DFT results

According to GGA-PBEsol, Y3CuSnS7 in P63 (+3% biaxial strain in the (0001) plane) (remark: without LO-TO splitting) has a highest-frequency Γ mode without LO–TO splitting of 407 cm⁻¹.
According to r²SCAN, BeZnSe₂ in P3m1 has a lattice parameter a of 3.820 Å, a unit-cell edge length c of 6.324 Å, a theoretical density of 4.827 g/cm3, an average nearest-neighbor distance of 2.295 Å, a shortest center-to-vertex distance in the Se coordination polyhedron of 2.232 Å and a distance from selenium to the furthest atom in its first coordination sphere of 2.438 Å.
At the B3LYP level, MgTiIrGa in F4̄3m (same cell size and shape as MgTiIrAl) shows a theoretical lowest direct band-gap energy E_dir of 2.116 eV.
According to DFT-LDA, CdI2-type NiO₂ (remark: doubtful: it relaxed to a cell whose proportions differ from the given one's by over 8%) has an atomic volume of 9 A^3/atom.
At the HSE level, Be2Sn2P3As in C2 (+2.4% biaxial strain in the (001) plane, other dimensions held) shows a theoretical lowest direct band-gap energy E_dir of 1.668 eV.
At the r²SCAN level, VNb in P4/nmm shows an atomic volume of 16 A^3/atom.
At the HSE level, CaBeZn₂S₄ in P3m1 shows a theoretical density of 3.065 g/cm3, an average nearest-neighbor distance of 2.299 Å, a lattice parameter a of 3.843 Å, a unit-cell edge length c of 13.05 Å and a mean bond length between the Ca site and its 4 nearest neighbours of 2.624 Å.
At the SevenNet-l3i5 (machine-learned potential) level, SrBi₂S₆ in P3̄1m (-1% strain applied along the [11̄00] axis) (remark: without LO-TO splitting) shows a highest-frequency Γ mode without LO–TO splitting of 266 cm⁻¹.
According to GGA-PBEsol, Ca₄In in I4/m has an incompressibility of 23 GPa.
At the GGA-PBEsol level, PrNiSi in P4/nmm shows a heat of formation of -0.7 eV per atom.
At the r2SCAN+D3(BJ)-ATM level, CeSnO₄ in P4/mmm (under biaxial strain of -3% in the (001) plane) shows an E(ε) − E(0) of 33.56 meV/atom and an average in-plane stress (σ_xx + σ_yy)/2 (tensile > 0) of -15.36 GPa.
According to HSE12s+SOC, HfCu₃S₄ in P4̄3m (remark: doubtful: the average over energy may be far from the value at the Fermi level itself, and can even change the other way) has a near-Fermi-level density of states (DOS, window half-width ≈ 0.2 eV) of 0.857 states/eV per atom.
According to SOGGA, PbGe3 in R-3m (on the lattice of SnGe3) has a near-Fermi-level density of states (DOS, window half-width ≈ 0.2 eV) of 0.126 states/eV per atom.
At the AM05 level, Ga4P2AsSb in P3m1 (remark: doubtful: it includes the strain energy of another functional's geometry) shows a heat of formation of -0.3 eV per atom.
At the r²SCAN level, La2PdCuGe2 in P-6m2 (+1.6% uniaxial strain along [1-100]) (remark: without LO-TO splitting) shows a highest-frequency Γ mode without LO–TO splitting of 222 cm⁻¹.
According to MACE-MPA-0 (machine-learned potential), Nb₃Au₂ in I4/mmm (under biaxial strain of -1.2% in the (001) plane) (remark: without LO-TO splitting) has a highest-frequency Γ mode without LO–TO splitting of 207 cm⁻¹.
At the HISS+SOC level, Ta₂Ag in P4/nmm (same cell size and shape as Ta₂Pd) shows a theoretical bandgap energy of 0.0 eV.
According to GGA-PBEsol, Sr₄GeTeI₂ in P2/m (+3% strain applied along the [100] axis) (remark: without LO-TO splitting) has a highest-frequency Γ mode without LO–TO splitting of 159 cm⁻¹.
According to HSE, Nb2VAu in Ama2 (on the lattice of Nb2VRh) has a total magnetic moment per atom of 0.4 Bohr magnetons per atom.
At the GGA-PBEsol level, PtCu₂Al₃ in Cmmm shows a longitudinal sound velocity v_l (polycrystalline) of 5.238 km/s, a transverse elastic wave velocity in the polycrystal of 2.563 km/s and a θ_D from the mean sound velocity of 360.8 K.
At the HISS level, Sr2Si2As3P in C2 shows a theoretical bandgap energy of 1.9 eV.
At the DFT-LDA level, Ti₃Pd₂Zn in P4mm shows a total magnetic moment per atom of 0.0 Bohr magnetons per atom.
According to r²SCAN, Mg2TiCu in I4/mmm has a phonon resistivity ρ_ph perpendicular to c at T = 300 K of 38.21 μΩ-cm, a phonon resistivity ρ_ph parallel to c at T = 300 K of 46.73 μΩ-cm, a λ_ep of 0.365 and a mean free path of electrons at 300 K of 5.902 nm.
According to SG4, rock-salt YN in Fm-3m (+1.2% shear strain between [001] and [110]) (remark: without LO-TO splitting) has a highest-frequency Γ mode without LO–TO splitting of 198 cm⁻¹.
At the HSE level, Al₄N₃P in Pm shows a heat of formation of -1.1 eV per atom.
At the HISS level, IrCu₃ in Pmm2 (remark: doubtful) shows an average Fermi velocity of 5.003 10⁵ m/s.
At the HSE06+D3 level, GaBr₂I in C2/m (at 4 GPa) (remark: without LO-TO splitting) shows a highest-frequency Γ mode without LO–TO splitting of 325 cm⁻¹.
According to GGA-PBEsol, Zn3Se2Te in Imm2 has an atomic volume of 24 A^3/atom.
According to MACE-MPA-0 (machine-learned potential), In₂Ge₂Te₇ in Fd3̄m has a lowest zone-center optical phonon frequency (negative if imaginary) of -43.33 cm⁻¹.
According to r2SCAN+rVV10+SOC, Pb3SeTe2 in Immm has a heat of formation of -0.4 eV per atom.
According to GGA-PBEsol, MoAuSe4 in P2/m has a heat of formation of -0.2 eV per atom.
At the MACE-MPA-0 (machine-learned potential) level, NaBeSb in P63/mmc shows an atomic volume of 24 A^3/atom. Experiment gives NaBeSb (P63/mmc) a volume of 23.10 Å³/atom (diffraction).